First-principles data

1. trigonal C$_{2}$Hf$_{3}$Si$_{2}$Ti in P3m1: r2SCAN+rVV10 density of states within about 0.2 eV of the Fermi level 0.324 states/eV per atom
2. γ-InSe in R3m, P = 4 GPa: r2SCAN+D3(BJ) (remark: without LO-TO splitting) top optical phonon 246 cm-1; vs experimental value: InSe (gamma (layered), R3m) at ambient pressure: highest zone-centre phonon = 227 cm⁻¹ (Raman)
3. stannite CdCu$_{2}$GeS$_{4}$: PET-OMAD-S (machine-learned potential) bulk modulus 77 GPa
4. hexagonal diamond Si, uniaxially strained by +1% along [0001]: hybrid DFT (HSE06) calculated smallest direct gap 1.818 eV; vs experimental value: unstrained Si (phase not stated): smallest direct gap = 3.4 eV (4.2 K, at the Γ point)
5. trigonal AsF$_{6}$InV in P3, lattice fixed to that of VInSbF$_{6}$: TASK largest spin moment on one atom 2.778 μB
6. hexagonal Mo$_{3}$N in P-6m2: DFT (r2SCAN) calculated band gap 0.00 eV
7. rhombohedral Al$_{2}$Ga$_{5}$P$_{3}$Sb$_{4}$ in R3m: DFT (PBEsol) shear modulus (Hill average) 35.98 GPa, Young's modulus (Hill average) 90.45 GPa, elastic constant C11 114.8 GPa, elastic constant C12 37.07 GPa, elastic constant C13 31.64 GPa, elastic constant C33 127.9 GPa
8. monoclinic CuGaO$_{2}$ in C2/m: DD-r2SCANH calculated band gap 2.73 eV; vs experimental value: CuGaO2 (delafossite): optical gap = 3.6 eV (direct absorption edge)
9. monoclinic CdGeO$_{4}$SnZn in Pm, +4.5% shear deformation between [010] and [001]: MS-PBEl energy relative to the unstrained cell 2.036 meV/atom, shear stress 0.790 GPa
10. monoclinic Ag$_{2}$Ba$_{2}$Lu$_{2}$S$_{5}$Se in Cm: DFT (PBEsol) volume 23.5 Å³/atom
11. tetragonal AgSn$_{3}$Sr in I4mm: PBEsol+U volume 27.4 Å³/atom
12. NaCl-type CHf, (111) in-plane biaxial strain of +1%: hybrid DFT (HSE06) volume 12.7 Å³/atom